{"compound": "D023 ZrAl3", "expt.": "formation enthalpy = -196 kJ/mol (Knudsen effusion)", "method": "HSE06", "formation energy [eV per atom]": -0.56}